First-principles data

[PBE] thorium osmium silicide (ThOsSi) (P4/nmm): formation energy per atom = -0.67 eV per atom
[VASP (PBE, rigid bands)] Cl|Si2Ge2|CN at +1% strain with 6×10¹² electrons per cm²: ΔE_g (Stark) = -131 meV
[PBEsol] 1.4 µm Al3InAs3Sb region doped to a level of 3 × 10¹⁶ per cm³: energy relative to the constituent binaries = 70.0 meV/atom
[HSE06] cubic zirconium oxide sulfide: computed band-gap energy = 3.54 eV
[r²SCAN+rVV10] K2PdF4 (C2/m): volume = 16.6 Å^3/atom
[r2SCAN] lithium lead bromide (LiPbBr3) (Cmcm): volume = 26.7 Å^3/atom
[r²SCAN+rVV10] Pd-Cu-Ag-Au compound Pd2CuAg4Au2 (C2/m): volume = 15.9 Å^3/atom
[PBE] LiBaCuGe (P21/m), (100) surface: workfunction = 2.40 eV
[r²SCAN+rVV10] ytterbium ruthenium hydride (Yb2RuH6) (Fm-3m): formation energy per atom = -0.71 eV per atom
[HSE06 defect energies with mass action] MoSe2 grown at 1100 °C (anion share 0.7) with Nb at a doping level of 10^20.7 cm⁻³ (remark: in holes, at the solubility limit): log₁₀ of the upper limit on doping in cm⁻³ = 20.94
[r2SCAN] Li-Ba-Pt compound Li2BaPt2 (I4/mmm): formation energy per atom = -0.63 eV per atom
[r²SCAN+rVV10] MAX-phase Zr2GaC, (10-12) surface plane: E_surf = 2.24 J/m²
[VASP (PBEsol)] GaAs, doped with 10^17.9 cm⁻³ Ge, grown at 1000 °C with anion share 0: decimal logarithm of the hole number density per cubic centimetre = 18.23, acceptor binding energy = 0.0284 eV, thermodynamic supersaturation = -1.05 eV
[r2SCAN] Li13MgO6(PO4) (P-4): D_calc = 2.13 g cm⁻³, energy relative to competing phases = 135 meV/atom, cohesive energy = 4.28 eV per atom
[PBEsol] ⅔ CF3 + ⅓ As on Ge(111) at +3% strain: surface grafting energy = 0.492 eV per site
[r2SCAN] ScOF (scandium oxide fluoride) (Pca21): electronic part of the relative permittivity at the r²SCAN level = 3.57
[BEEF-vdW] Sc-V-Al compound ScV2Al20 (Fd-3m), H interstitial: binding energy E_b of one inserted H atom = -0.72 eV, relaxation volume of one H interstitial = 4.3 Å^3, ΔM_tot of the cell on adding one H atom = 0.00 Bohr magnetons
[PBE] Sc-Zr-W compound ScZr2W6 (P-3m1): volume = 18.6 Å^3/atom
[r²SCAN+rVV10] Cd(NH3)2I2 (Imma): formation energy per atom = -0.53 eV per atom [experimental value: Cd(NH3)2I2 (phase not stated): formation enthalpy -433 kJ/mol (single crystal)]
[r²SCAN+rVV10] Sr2NI (R-3m), Na on Sr's site: full width at half maximum of the defect emission at 300 K = 0.37 eV, HR factor of the defect = 13.8
[VASP (PBE+U)] Pd(100)|MgO|NiO|MgO at −0.65% strain: φ = 3.48 eV, ΔE_ordering = 80.4 meV, in-plane stress of the film = -22.6 N/m, W_sep = 0.679 J/m²
[r2SCAN] CrAlGe (Fdd2): largest atom-resolved magnetic moment = 2.71 Bohr magnetons, magnetization = 0.00 T, absolute value of the spin polarization at E_F = 0.0 %, E(lowest non-FM order) − E(FM) = -65 meV per magnetic atom [experimental value: CrAlGe (TiSi2 type, orthorhombic, Fddd): saturation moment per atom 0.138 μB (5 K, Arrott plot)]
[r2SCAN] calcium cobalt aluminum silicide (Ca4Co2Al4Si9) (P-3m1), (01-12) surface plane, NM calculation: E_surf = 1.15 J/m²
[r²SCAN+rVV10] Ba-Pt-Zn compound BaPtZn (Pnma), (2 1 0) surface plane: workfunction = 2.63 eV
[r²SCAN+rVV10] Y-Pt compound YPt (Pm-3m): D_calc = 11.31 g cm⁻³, energy relative to competing phases = 67 meV/atom, cohesive energy = 6.49 eV per atom, D(E_F) = 0.50 per eV per atom
[our DFT code (r²SCAN)] MoS2 grown at 900 °C (anion share 0.8) with Nb at a doping level of 10^20.6 cm⁻³ (remark: in holes, at the solubility limit): log₁₀ of the upper limit on doping in cm⁻³ = 20.75
[the study of a defect (r²SCAN, against HSE06's band edges)] Al4As3P (P3m1), H interstitial: mid-gap defect formation energy in the most favourable chemical-potential limit = 1.95 eV
[PBE] C11b moly disilicide, (1 0 3) surface plane: E_surf = 2.25 J/m²
[r²SCAN+rVV10] PbS2 (lead disulfide) (I4/mcm), (2 1 3) surface plane: E_surf = 0.50 J/m²
[r²SCAN+rVV10] Nb3BS (Cmcm): D_calc = 7.19 g cm⁻³, energy relative to competing phases = 65 meV/atom, cohesive energy = 6.72 eV per atom, D(E_F) = 0.40 per eV per atom
[r2SCAN] rubidium neodymium oxide (RbNdO2) (R-3m): volume = 18.9 Å^3/atom [experimental value: volume 18.70 Å³/atom (diffraction)]
[r2SCAN] zirconium niobium nitride (ZrNbN2) (R-3m): volume = 11.4 Å^3/atom